Computed values

TaV2MoO6 (R3) (at 5 GPa) was studied in r²SCAN+rVV10 (remark: doubtful), where its calculated VBM–CBM gap equals 0.71 eV. Within PBEsol, InNi2Ga (P4/mmm) is found to have a Debye temperature from elastic wave velocities of 331.6 K. NbLi3Te4 (P-43m) was studied in PBEsol, where its lowest zone-center optical phonon frequency (negative if imaginary) equals 25.32 1/cm, its direction-averaged optical dielectric constant equals 4.607, its orientationally averaged refractive index in the long-wavelength limit equals 2.147 and its double refraction (ne − no) equals 0.000. Within LDA, MgCu2GeSe4 (I-42m) (remark: doubtful: it includes the strain energy of another functional's geometry) is found to have a ΔEf of -0.46 eV/atom. HfRbCsCl2I4 (Cm) was studied in r²SCAN+D3(BJ), where its direction-averaged optical dielectric constant equals 3.630 and its orientationally averaged refractive index in the long-wavelength limit equals 1.905. Within PBEsol, SrBaCl4 (R-3m) is found to have a ΔEf of -2.61 eV/atom. Sn3GeSi6 (R3m) (+3.38% shear strain between [0001] and [11-20]) was studied in HSE06, where its calculated VBM–CBM gap equals 0.38 eV. Within PBEsol, CuZnBa (P-6m2) is found to have an ab-plane electron-phonon resistivity at 300 K of 18.34 μΩ·cm, a phonon-induced electrical resistivity in the c direction at 300 K of 28.83 μΩ·cm, an EPC constant λ of 0.432 and an electron MFP at 300 K of 6.897 nm. Experimentally, TlPS3 (Immm) has a volume of 24.65 Å³/atom (diffraction). TlPS3 (Immm) was studied in LDA, where its cell volume per atom equals 21.9 Å^3/atom. Pt3BaO6 (Cmmm) was studied in PET-OMAD-S (machine-learned potential) (remark: without LO-TO splitting), where its top zone-centre optical mode equals 672 1/cm. Within r2SCAN, CdZnBeTe3 (Cc) is found to have an incompressibility of 49 GPa. In experiments on Si0.75Ge0.25 (diamond-type random alloy, Fd-3m), the highest zone-centre phonon is 502 cm⁻¹ (film, 300 K, Raman scattering). Within SevenNet-l3i5 (machine-learned potential), GeSi3 (P3m1) (remark: without LO-TO splitting) is found to have a top zone-centre optical mode of 423 1/cm. Sr4ZnCdBi4 (Cm) was studied in HSE06, where its calculated VBM–CBM gap equals 0.40 eV. AlIn4P4Sb (R3m) was studied in PBEsol, where its cell volume per atom equals 26.1 Å^3/atom. Within SCAN+rVV10, PtTaS3Se (Pm) is found to have a cell volume per atom of 19.7 Å^3/atom. In3Ga5N8 (P3m1) was studied in PET-OMAD-S (machine-learned potential), where its polycrystalline shear modulus in the Voigt-Reuss-Hill approximation equals 72.69 GPa, its Hill Young's modulus EH equals 188.6 GPa, its second-order elastic constant C11 equals 254.5 GPa, its second-order elastic constant C12 equals 107.9 GPa, its second-order elastic constant C13 equals 89.55 GPa and its second-order elastic constant C33 equals 317.9 GPa.